Relaxed structures from a DFT study of Au on Mg's site in MgAl2O4 (Fd-3m)

They can include metastable forms and reference structures, such as a clean host or a free molecule. Learned potentials proposed many of the starting structures, and made any amorphous part.

A periodic cell (Al52AuMg25O104, charge +2, atomic moments summing to 0.9 μB), relaxed in r2SCAN with forces of up to 0.11 eV/Å left:
182
Lattice="12.1271 4.0424 0 4.0424 0 12.1271 0 -12.1271 4.0424" pbc="T T T"
Mg 9.101 0.98 1.004
O 1.929 -2.192 1.922
O 9.979 -2.125 1.902
O 12.25 0.039 1.903
O 4.144 0.123 1.919
Al 2.053 -4.079 2.012
Al 8.072 -2.022 2.017
Al 6.072 -0.002 2.029
O 3.95 -4.166 2.126
O 6.164 -1.909 2.126
O 7.974 -0.111 2.133
Al 12.159 1.867 2.073
O 10.237 2.092 2.138
O 12.169 3.694 2.305
Mg 7.085 -5.052 3.042
Mg 3.013 -1.015 3.031
Mg 11.091 -1.017 3.029
O 12.164 -5.778 3.696
Al 10.127 -6.045 3.945
O 3.935 -5.945 3.932
O 2.141 -4.152 3.928
O 10.242 -4.162 3.926
O 7.969 -1.919 3.929
O 6.173 -0.108 3.93
O 6.212 -8.174 3.965
Al 8.119 -8.1 4.028
Al 2.036 -6.035 4.043
Al 4.048 -4.037 4.034
Al 12.148 -3.927 3.989
Al 6.06 -2.02 4.037
Al 8.081 -0.007 4.044
O 12.002 2.054 3.993
Al 6.077 -10.097 4.052
O 10.039 -8 4.124
O 1.921 -7.93 4.145
O 4.155 -2.13 4.148
O 8.21 1.916 4.14
Al 10.11 1.983 4.07
O 4.149 -10.196 4.166
O 8.28 -6.147 4.227
O 5.96 -3.939 4.161
O 12.239 -2.084 4.152
O 1.921 0.091 4.203
O 9.985 0.092 4.16
Au 0.49 -11.143 5.023
Mg 4.996 -7.104 5.033
Mg 9.094 -3.036 5.044
Mg 5.045 1.004 5.045
Mg 13.158 0.968 5.094
O 10.722 -6.361 5.768
O 12.238 -3.902 5.923
O 8.186 0.113 5.948
O 5.964 -10.202 5.961
Al 1.995 -8.025 6.049
O 8.284 -7.9 5.98
O 1.905 -6.145 5.962
O 4.142 -3.923 5.952
O 5.956 -2.135 5.953
O 9.99 1.907 5.96
Al 4.07 -10.118 6.06
Al 10.131 -8.184 6.08
Al 7.884 -6.069 6.057
Al 6.029 -4.019 6.063
Al 4.037 -2.021 6.061
Al 12.113 -1.997 6.075
Al 2.032 -0.013 6.099
Al 10.089 -0.005 6.077
Al 8.09 2.022 6.052
O 2.098 -9.978 6.198
O 3.887 -8.222 6.169
O 6.091 -5.963 6.165
O 7.986 -4.201 6.158
O 2.132 -1.92 6.19
O 10.198 -1.916 6.182
O 3.937 -0.117 6.173
O 11.997 -0.112 6.2
Mg 7.1 -9.086 7.072
Mg 3.028 -5.034 7.081
Mg 11.216 -5.005 7.131
Mg 7.074 -1.008 7.061
O 7.986 -5.976 7.926
O 3.897 -10.008 7.958
O 2.097 -8.218 7.963
O 10.248 -8.206 7.961
O 6.175 -4.165 7.964
O 3.939 -1.916 7.982
O 11.994 -1.921 7.987
O 10.192 -0.111 7.995
Al 2.001 -10.133 8.149
Al 4.024 -8.09 8.081
Al 6.025 -6.065 8.095
Al 8.08 -4.046 8.086
Al 10.086 -2.016 8.095
Al 4.049 -0.011 8.064
Al 12.111 -0.001 8.105
Al 14.147 2.009 8.092
Al 12.151 -8.148 8.204
O 5.944 -7.974 8.165
O 4.13 -6.184 8.186
O 12.24 -6.216 8.23
O 9.981 -3.946 8.189
O 8.169 -2.134 8.203
O 5.954 0.109 8.177
O 14.024 0.103 8.2
O 12.232 1.909 8.213
Mg 9.106 -7.084 9.087
Mg 5.065 -3.03 9.098
Mg 13.124 -3.027 9.105
Mg 9.08 1.023 9.12
O 4.15 -7.981 9.971
O 5.951 -6.18 9.977
O 14.03 -6.18 10.027
O 8.17 -3.93 9.997
O 9.96 -2.128 10.009
O 12.229 0.107 10.013
O 4.147 0.151 9.978
O 14.038 1.9 9.998
Al 6.07 -8.09 10.09
O 12.236 -7.992 10.052
Al 4.029 -6.068 10.097
Al 12.114 -6.068 10.135
Al 10.087 -4.044 10.117
Al 8.056 -2.009 10.119
Al 6.034 0.038 10.07
Al 14.143 -0.008 10.101
Al 12.134 2.015 10.112
O 6.181 -9.995 10.184
O 7.98 -8.193 10.2
O 10.203 -5.957 10.219
O 3.933 -4.154 10.202
O 11.998 -4.156 10.208
O 14.252 -1.915 10.207
O 10.224 2.14 10.239
O 6.135 -1.865 10.256
O 7.92 -0.077 10.266
Mg 3.022 -9.07 11.101
Mg 11.1 -9.119 11.145
Mg 7.078 -5.078 11.114
Mg 11.102 -1.014 11.121
Mg 15.195 2.992 11.074
O 7.985 -9.997 12.001
O 6.182 -8.194 11.992
O 14.27 -8.203 12.03
O 3.927 -5.967 11.992
O 12.003 -5.946 12.026
O 10.196 -4.149 12.02
O 7.919 -1.858 12.043
O 14.264 -0.121 12.01
O 12.036 2.143 12.042
Al 6.088 -10.105 12.08
Al 8.092 -8.088 12.126
Al 10.098 -6.065 12.138
Al 4.043 -4.073 12.108
Al 12.107 -4.035 12.124
Al 14.137 -2.022 12.115
O 6.048 -0.032 12.091
O 4.163 -10.21 12.167
O 9.999 -7.976 12.249
O 8.197 -6.183 12.246
O 5.953 -3.955 12.223
O 14.018 -3.928 12.219
Al 6.033 -2.056 12.155
O 12.223 -2.132 12.235
Al 8.094 0.036 12.158
O 9.993 0.122 12.246
O 4.146 -2.154 12.268
Mg 13.134 -7.08 13.115
Mg 5.082 -7.046 13.099
Mg 9.076 -3.017 13.133
O 5.967 -10.193 13.973
Al 4.069 -10.046 13.996
O 12.236 -3.938 14.041
O 8.202 -7.985 14.053
O 10.01 -6.18 14.057
Al 14.14 -4.014 14.113
O 3.909 -8.128 14.187
Al 10.11 -8.082 14.155
Al 8.098 -6.074 14.154
O 14.271 -5.94 14.221
O 12.033 -8.181 14.276
O 6.189 -5.962 14.257
Mg 7.048 -9.097 15.157

A periodic cell (Al24AuMg11O48, charge +3), relaxed in r2SCAN with forces of up to 0.19 eV/Å left:
84
Lattice="-8.0847 -4.0424 4.0424 -4.0424 4.0424 8.0847 -4.0424 8.0847 -4.0424" pbc="T T T"
Al -4.02 5.954 -2.063
O -5.92 6.172 -1.959
O -4.124 6.185 -0.172
O -5.906 7.968 -0.169
Al -2.147 2.028 0.021
O -9.86 3.714 0.019
Al -7.957 3.985 -0.002
Al -6.03 6.047 -0.038
O -3.982 1.895 0.135
O -6.115 4.148 0.092
O -7.95 5.916 0.08
Au -11.126 5.029 0.653
Mg -7.06 9.07 0.99
Mg -7.048 0.987 1.064
O -3.953 0.104 1.929
O -10.207 1.823 1.892
O -2.155 1.897 1.924
O -7.935 4.146 1.889
O -6.129 5.954 1.872
Al -2.078 -0.003 1.991
Al -4.062 2.014 2.045
Al -6.025 4.04 2.025
Al -8.007 6.032 1.971
O -10.073 6.184 2.031
O -12.183 3.864 2.054
O -4.134 3.932 2.139
O -8.234 7.916 2.077
O -8.206 -0.145 2.16
O -5.951 2.147 2.158
Mg -9.117 3.037 2.976
Mg -5.009 7.023 3.026
Mg -5.049 -0.985 3.072
O -8.251 6.117 3.849
O -10.047 -0.108 3.921
O -10.022 7.921 3.877
O -4.151 2.144 3.968
O -5.92 3.965 3.951
Al -4.032 4.029 4.019
Al -8.105 8.022 4.004
O -8.33 -1.723 4.101
Al -8.132 0.138 4.062
Al -6.072 2.061 4.055
Al -12.101 4.032 4.075
O -10.226 4.146 4.123
O -12.033 5.933 4.134
Al -10.143 6.03 4.069
O -6.181 8.084 4.138
O -7.959 9.924 4.121
O -6.218 0.143 4.153
O -7.995 1.978 4.154
Mg -7.102 5.041 5.048
Mg -11.121 9.064 5.037
Mg -11.128 1.027 5.056
O -10.223 5.934 5.947
O -7.991 8.111 5.909
Al -6.109 0.066 6.037
O -8.008 0.172 5.962
O -6.192 1.939 5.956
O -12.015 4.126 5.952
Al -14.11 8.026 6.012
Al -8.099 2.06 6.082
Al -10.111 4.031 6.077
O -3.881 4.18 6.145
Al -12.116 6.025 6.056
Al -6.086 8.026 6.065
O -10.011 2.134 6.184
O -8.219 3.947 6.197
O -14.031 6.142 6.193
O -5.944 6.131 6.209
O -12.238 7.948 6.197
Mg -9.099 -1.012 7.049
Mg -5.085 2.994 7.111
Mg -9.1 7.03 7.065
O -8.21 2.128 8.005
O -10.018 3.897 8.005
O -12.193 6.106 7.961
Al -10.093 2.006 8.078
Al -8.115 4.035 8.104
Al -14.119 5.893 8.082
O -10.22 0.099 8.223
O -11.993 1.874 8.228
O -6.185 4.163 8.202
O -10.241 1.859 10.138
Al -12.151 2.035 10.057

A periodic cell (Al24AuMg11O48, charge +3), relaxed in r2SCAN with forces of up to 0.21 eV/Å left:
84
Lattice="-8.0847 -4.0424 4.0424 -4.0424 4.0424 8.0847 -4.0424 8.0847 -4.0424" pbc="T T T"
Al -4.046 5.9 -2.006
O -5.94 6.157 -1.917
O -4.162 6.131 -0.088
O -5.928 7.965 -0.132
Al -2.094 2.037 -0.017
O -10.049 3.849 -0.046
Al -8.048 4.038 0.019
Al -6.069 6.041 -0.004
O -3.924 1.893 0.131
O -6.174 4.146 0.106
O -7.99 5.945 0.091
Mg -7.065 1.029 1.006
Au -11.397 5.048 1.004
Mg -7.086 9.083 0.996
O -3.931 0.111 1.909
O -10.231 1.83 1.918
O -2.037 1.873 1.886
O -7.996 4.165 1.897
O -6.174 5.953 1.891
Al -2.099 -0.04 2.038
Al -4.052 2.023 2.031
Al -6.05 4.044 2.016
Al -8.047 6.051 1.984
O -10.072 6.228 2.047
O -8.203 -0.107 2.097
O -5.951 2.15 2.12
O -4.13 3.921 2.11
O -8.24 7.943 2.102
O -12.117 3.726 2.221
Mg -5.083 -1 3.031
Mg -9.142 3.049 3.004
Mg -5.056 7.041 3.024
O -8.046 -1.718 3.838
O -9.968 -0.137 3.926
O -4.132 2.144 3.92
O -5.932 3.964 3.912
O -8.272 6.133 3.875
O -10.043 7.933 3.892
Al -8.07 0.152 4.008
Al -6.051 2.074 4.027
Al -4.029 4.045 4.013
Al -8.116 8.035 4.017
O -6.17 0.182 4.121
O -7.979 1.99 4.134
Al -10.151 6.049 4.116
O -6.209 8.119 4.141
Al -12.132 4.007 4.156
O -10.243 4.16 4.169
O -12.045 5.932 4.158
O -8.001 9.936 4.162
Mg -7.082 5.054 5.028
Mg -11.074 1 5.069
Mg -11.144 9.08 5.057
O -7.978 0.155 5.916
O -6.177 1.957 5.936
O -7.99 8.095 5.942
Al -6.089 0.092 6.02
O -12.035 4.157 5.998
O -3.921 4.171 5.959
O -10.255 5.963 5.986
Al -6.064 8.031 6.049
Al -8.082 2.071 6.056
Al -10.104 4.049 6.093
Al -12.161 6.056 6.088
O -9.981 2.156 6.168
O -8.189 3.973 6.192
O -5.914 6.137 6.191
O -14.076 6.177 6.202
O -12.293 7.976 6.216
Mg -9.073 -0.98 7.063
Mg -5.033 3.014 7.055
Mg -9.11 7.035 7.111
O -8.173 2.149 7.972
O -9.994 3.939 7.987
O -12.286 6.182 7.995
Al -10.086 2.026 8.063
Al -8.099 4.04 8.085
Al -14.181 5.956 8.101
O -10.204 0.113 8.17
O -11.996 1.904 8.154
O -6.068 4.176 8.229
Al -10.13 -0.001 10.033
O -10.21 1.9 9.983
Al -12.107 2.032 9.99

A periodic cell (Al24AuMg11O48, charge +2, atomic moments summing to 0.9 μB), relaxed in r2SCAN with forces of up to 0.12 eV/Å left:
84
Lattice="-8.0847 -4.0424 4.0424 -4.0424 4.0424 8.0847 -4.0424 8.0847 -4.0424" pbc="T T T"
Al -4.014 6.06 -2.035
O -5.911 6.229 -1.926
Al -2.14 2.003 -0.056
O -9.993 4.017 -0.101
O -4.117 6.242 -0.142
O -5.912 8.024 -0.133
Al -8.015 4.094 0.02
Al -6.027 6.103 -0.007
O -3.979 1.893 0.099
O -6.132 4.193 0.099
O -7.943 5.989 0.132
Mg -7.081 1.016 0.991
Au -11.11 5.469 1.006
Mg -7.057 9.116 1.019
O -3.947 0.099 1.897
O -10.205 1.941 1.913
O -2.14 1.909 1.867
O -7.921 4.172 1.921
O -6.107 5.974 1.901
Al -2.067 0.029 1.991
Al -4.061 2.003 2.008
Al -6.03 4.037 2.009
O -8.2 -0.126 2.118
O -5.962 2.109 2.13
O -4.145 3.907 2.106
O -12.219 4.016 2.124
Al -7.952 6.072 2.064
O -8.181 7.977 2.137
Al -10.064 8.142 2.052
O -9.812 6.074 2.305
Mg -5.038 -1.037 2.997
Mg -9.087 3.074 3.03
Mg -5.04 7.099 3.039
O -8.371 -2.034 3.744
O -9.998 -0.126 3.917
O -4.162 2.097 3.919
O -5.946 3.921 3.916
O -9.98 7.976 3.936
Al -8.121 0.056 3.994
Al -6.06 2.036 4.024
Al -4.041 4.017 4.007
O -8.135 6.214 3.982
Al -12.098 4.093 4.102
Al -8.06 8.106 4.057
O -6.159 8.223 4.146
O -6.207 -0.019 4.178
O -7.967 1.901 4.151
O -10.197 4.172 4.197
O -11.985 5.989 4.174
Al -10.054 6.072 4.165
O -7.965 10.028 4.153
Mg -11.126 1.015 5.035
Mg -7.072 5.014 5.045
Mg -11.098 9.116 5.06
O -7.937 -0.022 5.908
O -6.182 1.9 5.935
O -3.946 4.14 5.904
O -12.018 4.193 5.985
O -10.215 5.974 6.01
Al -6.071 8.096 6.046
O -7.97 8.223 5.958
Al -8.092 2.037 6.057
Al -10.108 4.037 6.088
Al -12.124 6.104 6.09
O -6.003 6.201 6.112
O -9.986 2.109 6.154
O -8.201 3.922 6.171
O -14.043 6.23 6.207
O -12.25 8.024 6.206
Mg -9.119 -1.037 7.079
Mg -5.052 3.053 7.065
Mg -9.078 7.1 7.077
O -8.197 2.097 7.954
O -10.01 3.907 7.972
O -12.26 6.243 8.001
O -12.018 1.893 8.137
Al -10.108 2.003 8.056
Al -8.109 4.017 8.076
Al -14.153 6.06 8.104
O -10.219 0.099 8.17
O -6.213 4.14 8.17
Al -10.125 0.029 10.05
O -10.249 1.909 9.977
Al -12.172 2.004 9.976

A periodic cell (Al24AuMg11O48, charge +2, atomic moments summing to 0.9 μB), relaxed in r2SCAN with forces of up to 0.19 eV/Å left:
84
Lattice="-8.0847 -4.0424 4.0424 -4.0424 4.0424 8.0847 -4.0424 8.0847 -4.0424" pbc="T T T"
Al -4.108 5.975 -1.992
O -5.977 6.176 -1.907
O -9.85 4.048 -0.25
O -4.18 6.186 -0.12
O -6.036 7.953 -0.051
Al -2.131 1.981 0.031
Al -8.004 4.049 -0.03
Al -6.092 6.066 0.022
O -4.001 1.884 0.117
O -6.163 4.154 0.11
O -7.977 5.952 0.107
Mg -7.11 0.984 1.033
Au -11.159 4.728 1.011
Mg -7.143 9.106 1.035
O -4.029 0.09 1.926
O -2.224 1.9 1.927
O -10.277 1.958 1.895
O -8.007 4.146 1.888
O -6.192 5.936 1.923
Al -4.12 2.011 2.032
Al -6.091 4.028 2.039
Al -8.068 6.038 2.008
Al -2.189 0 2.068
O -6.013 2.126 2.139
O -4.203 3.916 2.131
O -10.013 6.132 2.12
O -8.255 7.946 2.142
O -8.237 -0.155 2.166
O -12.46 4.043 2.277
Mg -5.085 7.043 3.047
Mg -5.118 -1.05 3.052
Mg -9.117 3.042 3.051
O -10.029 -0.147 3.938
O -4.209 2.119 3.942
O -5.996 3.924 3.944
O -8.254 6.139 3.919
O -10.036 7.935 3.908
O -8.269 -1.961 3.956
Al -6.11 2.018 4.045
Al -4.086 4.017 4.033
Al -8.131 8.038 4.04
Al -8.122 0.034 4.067
Al -10.161 6.034 4.099
O -6.228 0.089 4.162
O -8.021 1.91 4.16
Al -12.209 4.049 4.151
O -10.291 4.144 4.15
O -12.066 5.946 4.179
O -6.219 8.159 4.17
O -7.989 10.046 4.179
Mg -11.142 9.101 5.023
Mg -11.159 0.989 5.064
Mg -7.118 5.029 5.062
O -8.01 8.161 5.949
Al -6.121 0.035 6.049
O -8.018 0.09 5.955
O -6.222 1.91 5.959
O -3.94 4.132 5.968
O -12.067 4.153 5.999
O -10.252 5.928 5.973
Al -8.137 2.019 6.071
Al -10.145 4.02 6.082
Al -12.15 6.063 6.078
O -12.219 7.947 6.136
Al -6.099 8.037 6.082
O -10.046 2.12 6.166
O -8.244 3.924 6.178
O -5.98 6.135 6.204
O -14.078 6.182 6.205
Mg -9.135 -1.048 7.056
Mg -5.117 3.04 7.066
Mg -9.134 7.042 7.08
O -8.244 2.118 7.97
O -10.054 3.915 7.978
O -12.282 6.178 7.996
Al -10.149 2.011 8.065
Al -8.153 4.019 8.091
Al -14.154 5.968 8.072
O -10.254 0.09 8.158
O -12.059 1.881 8.189
O -6.231 4.128 8.23
Al -10.099 -0.001 9.998
O -10.259 1.895 9.975
Al -12.157 1.982 10.057

A periodic cell (Al24AuMg11O48, charge +3), relaxed in HSE06 with forces of up to 0.42 eV/Å left:
84
Lattice="-8.0847 -4.0424 4.0424 -4.0424 4.0424 8.0847 -4.0424 8.0847 -4.0424" pbc="T T T"
Al -4.039 5.895 -1.956
O -5.932 6.142 -1.882
Al -5.98 7.991 -1.917
Al -1.925 2.096 -0.095
O -5.932 7.953 -0.07
O -10.262 4.027 -0.013
Al -8.099 4.071 0.024
Al -6.063 6.02 0.036
O -4.172 6.101 -0.028
O -6.194 4.12 0.118
O -7.993 5.95 0.102
O -1.396 0.207 0.218
O -3.745 1.852 0.177
Mg -7.168 1.071 0.962
Au -11.741 5.039 1.002
Mg -7.098 9.063 1.026
O -3.762 0.151 1.882
O -10.25 1.835 1.918
O -8.021 4.155 1.895
O -6.207 5.929 1.916
O -8.23 -0.075 2.048
Al -4.189 2.012 2.019
Al -6.093 4.045 2.009
Al -8.105 6.025 1.988
O -10.264 6.071 2.026
O -5.989 2.124 2.084
O -4.107 3.863 2.076
O -8.299 7.903 2.09
O -12.076 3.719 2.354
Mg -5.065 -1.003 3.021
Mg -9.191 3.07 3.001
Mg -5.095 7.046 3.026
O -8.016 -1.707 3.716
O -9.961 -0.11 3.915
O -4.11 2.113 3.869
O -5.921 3.942 3.883
O -8.308 6.116 3.868
O -10.091 7.911 3.883
Al -8.063 0.162 3.963
Al -6.068 2.069 4.031
Al -4.008 4.044 3.975
Al -8.154 8.016 4.027
O -6.164 0.193 4.098
O -7.975 2.017 4.12
Al -10.18 6.031 4.119
O -6.245 8.139 4.119
Al -12.118 3.986 4.215
O -10.23 4.148 4.247
O -8.037 9.897 4.19
O -12.051 5.921 4.251
Mg -7.083 5.053 4.996
Mg -11.045 1.007 5.092
Mg -11.122 9.075 5.087
O -9.468 -2.238 5.857
O -7.973 0.205 5.891
O -6.155 1.957 5.926
O -3.922 4.192 5.86
Al -6.119 0.044 6.007
Al -8.053 2.097 6.048
O -10.254 5.976 6.035
O -7.994 8.086 5.96
Al -6.07 8.052 6.014
Al -10.117 4.077 6.111
O -12.04 4.168 6.057
Al -12.193 6.081 6.125
O -5.92 6.148 6.139
O -9.946 2.185 6.189
O -8.147 4.006 6.249
O -14.14 6.219 6.225
O -12.332 8.008 6.231
Mg -4.892 2.948 6.962
Mg -9.066 7.025 7.147
Mg -8.909 -0.903 7.158
Al -10.084 2.02 8.049
O -8.128 2.197 7.994
O -10.011 3.98 8.016
O -12.38 6.252 8.01
O -10.183 0.119 8.145
O -11.986 1.91 8.101
Al -8.212 4.047 8.106
Al -14.251 6.008 8.112
O -10.189 1.942 9.917
Al -12.089 2.066 9.944
Al -10.154 0.038 10.056

A periodic cell (Al24AuMg11O48, charge +2, net moment 1 μB), relaxed in HSE06 with forces of up to 0.38 eV/Å left:
84
Lattice="-8.0847 -4.0424 4.0424 -4.0424 4.0424 8.0847 -4.0424 8.0847 -4.0424" pbc="T T T"
Al -4.029 5.912 -1.954
Al -6.038 7.985 -1.992
O -5.94 6.134 -1.881
Al -1.985 2.021 -0.101
O -5.92 7.971 -0.103
O -10.171 4.023 -0.019
Al -8.116 4.084 0.036
Al -6.065 6.041 0.03
O -4.171 6.103 -0.029
O -6.206 4.139 0.128
O -7.989 5.973 0.114
O -3.826 1.926 0.198
Mg -7.126 1.04 0.942
Au -11.662 5.014 0.973
Mg -7.081 9.088 1.009
O -3.838 0.179 1.948
O -10.23 1.845 1.926
O -8.014 4.179 1.919
O -6.193 5.951 1.922
O -8.215 -0.079 2.045
Al -4.239 2.007 2.014
Al -6.098 4.06 2.018
Al -8.078 6.059 2.007
O -6.03 2.141 2.107
O -4.13 3.873 2.097
O -8.25 7.956 2.114
O -10.059 6.197 2.152
O -12.074 3.702 2.315
Mg -5.069 -1.001 3.02
Mg -9.164 3.062 3.014
Mg -5.075 7.066 3.032
O -8.018 -1.758 3.694
O -9.954 -0.147 3.921
O -4.131 2.122 3.878
O -5.933 3.944 3.898
O -8.257 6.159 3.903
O -10.042 7.951 3.912
Al -8.06 0.111 3.971
Al -6.082 2.062 4.037
Al -4.016 4.035 3.994
Al -8.123 8.06 4.036
O -6.162 0.174 4.116
O -7.985 1.976 4.128
Al -10.141 6.053 4.139
O -6.224 8.17 4.127
Al -12.106 3.995 4.18
O -10.214 4.162 4.231
O -12.024 5.936 4.225
O -8.023 9.962 4.191
Mg -7.081 5.05 5.01
Mg -11.06 0.981 5.079
Mg -11.133 9.075 5.083
O -9.433 -2.34 5.755
O -7.961 0.161 5.902
O -6.167 1.951 5.923
O -3.932 4.177 5.902
Al -6.09 0.074 6.029
Al -8.074 2.065 6.046
O -12.019 4.173 6.038
O -10.239 5.98 6.03
O -7.981 8.111 5.962
Al -6.055 8.058 6.027
Al -10.086 4.068 6.116
Al -12.17 6.084 6.117
O -5.926 6.155 6.128
O -9.965 2.159 6.177
O -8.169 3.975 6.197
O -14.103 6.213 6.217
O -12.312 8.003 6.229
Mg -5.016 3.013 7.033
Mg -8.962 -0.968 7.103
Mg -9.081 7.056 7.146
O -8.154 2.14 7.972
O -9.941 3.964 8.009
O -12.342 6.244 8.008
O -10.195 0.09 8.147
O -11.981 1.904 8.111
Al -10.059 2.022 8.052
Al -8.034 4.027 8.082
Al -14.222 6.037 8.113
O -6.122 4.123 8.182
O -10.182 1.923 9.922
Al -12.085 2.058 9.949
Al -10.144 0.025 10.066

A periodic cell (Al24AuMg11O48, charge +1), relaxed in HSE06:
84
Lattice="-8.0847 -4.0424 4.0424 -4.0424 4.0424 8.0847 -4.0424 8.0847 -4.0424" pbc="T T T"
Al -4.022 6.096 -2.032
O -5.93 6.21 -1.918
Al -2.132 1.998 -0.051
O -9.972 4.006 -0.127
O -4.131 6.215 -0.127
O -5.941 8 -0.109
Al -8.051 4.078 0.004
Al -6.036 6.091 -0.007
O -3.978 1.894 0.098
O -6.15 4.179 0.104
O -7.948 5.977 0.135
Mg -7.081 1.01 0.99
Au -11.11 5.513 1.005
Mg -7.06 9.107 1.023
O -3.941 0.097 1.901
O -10.207 1.936 1.91
O -2.145 1.913 1.874
O -7.923 4.156 1.92
O -6.117 5.958 1.91
Al -2.037 0.02 2.01
Al -4.055 1.998 2.012
Al -6.038 4.027 2.008
O -8.199 -0.127 2.123
O -5.957 2.104 2.131
O -4.146 3.904 2.111
O -12.245 4.005 2.145
Al -7.962 6.057 2.061
O -8.188 7.969 2.138
Al -10.064 8.14 2.052
O -9.815 6.047 2.302
Mg -5.039 -1.039 3.011
Mg -9.096 3.071 3.021
Mg -5.046 7.104 3.032
O -8.367 -2.054 3.749
O -9.993 -0.127 3.917
O -4.159 2.099 3.921
O -5.944 3.911 3.918
O -9.979 7.969 3.929
Al -8.119 0.054 3.997
Al -6.058 2.021 4.028
Al -4.036 4.013 4.013
O -8.137 6.208 3.98
O -7.971 1.904 4.147
Al -12.113 4.077 4.065
Al -8.06 8.105 4.057
O -6.161 8.233 4.144
O -7.967 10.023 4.15
O -6.199 0.021 4.173
O -10.197 4.156 4.195
O -11.982 5.977 4.169
Al -10.057 6.057 4.154
Mg -11.127 1.009 5.036
Mg -7.071 5.013 5.045
Mg -11.094 9.107 5.056
O -7.943 0.019 5.916
O -6.174 1.904 5.943
O -3.942 4.139 5.901
O -12.013 4.179 5.967
O -10.207 5.958 6
Al -6.075 8.099 6.041
O -7.972 8.233 5.956
Al -8.089 2.022 6.059
Al -10.109 4.027 6.079
Al -12.124 6.091 6.081
O -6.002 6.2 6.115
O -9.985 2.104 6.159
O -8.199 3.912 6.173
O -14.036 6.21 6.188
O -12.227 8 6.176
Mg -9.106 -1.039 7.078
Mg -5.043 3.061 7.074
Mg -9.085 7.104 7.071
O -8.196 2.098 7.957
O -10.005 3.904 7.971
O -12.245 6.215 7.986
O -12.019 1.895 8.139
Al -10.104 1.998 8.062
Al -8.104 4.013 8.081
Al -14.15 6.095 8.096
O -10.215 0.097 8.175
O -6.216 4.139 8.174
O -10.242 1.913 9.972
Al -12.168 1.998 9.984
Al -10.107 0.021 10.079

A periodic cell (Al24AuMg11O48, net moment 1 μB), relaxed in HSE06:
84
Lattice="-8.0847 -4.0424 4.0424 -4.0424 4.0424 8.0847 -4.0424 8.0847 -4.0424" pbc="T T T"
Al -4.036 6.093 -2.023
O -5.959 6.186 -1.904
O -9.932 3.924 -0.172
O -4.15 6.187 -0.101
O -5.961 7.986 -0.093
Al -2.104 2.023 -0.047
Al -8.062 4.06 -0.005
Al -6.051 6.081 -0.001
O -3.966 1.905 0.1
O -6.158 4.167 0.111
O -7.956 5.968 0.132
Mg -7.066 1.016 0.992
Au -11.112 5.386 1.006
Mg -7.067 9.112 1.013
O -3.946 0.101 1.908
O -10.211 1.937 1.905
O -2.148 1.915 1.885
O -7.937 4.161 1.92
O -6.135 5.957 1.919
Al -2.035 0.008 2.023
Al -4.05 2.008 2.017
Al -6.048 4.034 2.014
Al -10.071 8.123 2.046
O -8.204 -0.095 2.104
O -5.952 2.12 2.128
O -4.149 3.917 2.119
Al -7.994 6.074 2.06
O -8.171 7.997 2.144
O -12.289 3.924 2.185
O -9.823 6.168 2.294
Mg -5.059 -1.036 3.036
Mg -9.103 3.067 3.014
Mg -5.05 7.105 3.031
O -8.359 -1.926 3.758
O -10.012 -0.095 3.913
O -4.154 2.118 3.922
O -5.944 3.92 3.922
O -9.973 7.998 3.946
Al -8.11 0.035 4.006
Al -6.06 2.02 4.034
Al -4.034 4.025 4.021
O -8.131 6.216 3.986
O -7.975 1.918 4.142
Al -12.122 4.06 4.055
Al -10.057 6.074 4.123
Al -8.063 8.115 4.054
O -6.161 8.236 4.142
O -6.184 0.09 4.16
O -10.197 4.161 4.179
O -11.984 5.968 4.161
O -7.966 10.025 4.151
Mg -7.071 5.022 5.046
Mg -11.124 1.016 5.05
Mg -11.103 9.112 5.05
O -7.957 0.09 5.932
O -3.936 4.154 5.911
O -6.166 1.92 5.951
O -12.005 4.167 5.959
O -10.198 5.957 5.982
O -7.974 8.236 5.956
Al -8.083 2.02 6.057
Al -10.103 4.034 6.069
Al -12.117 6.081 6.066
O -6.008 6.211 6.109
O -9.988 2.12 6.165
O -8.195 3.92 6.173
O -14.021 6.185 6.158
O -12.21 7.986 6.155
Mg -9.08 -1.036 7.058
Mg -5.035 3.067 7.082
Mg -9.086 7.105 7.067
O -8.195 2.118 7.963
O -9.998 3.917 7.968
O -12.218 6.187 7.967
Al -10.099 2.008 8.067
Al -8.096 4.025 8.083
Al -14.14 6.093 8.081
O -10.209 0.101 8.171
O -12.016 1.905 8.151
O -6.205 4.154 8.18
O -10.232 1.915 9.969
Al -12.164 2.023 10.013
Al -10.094 0.008 10.082
Al -14.159 4.069 10.085
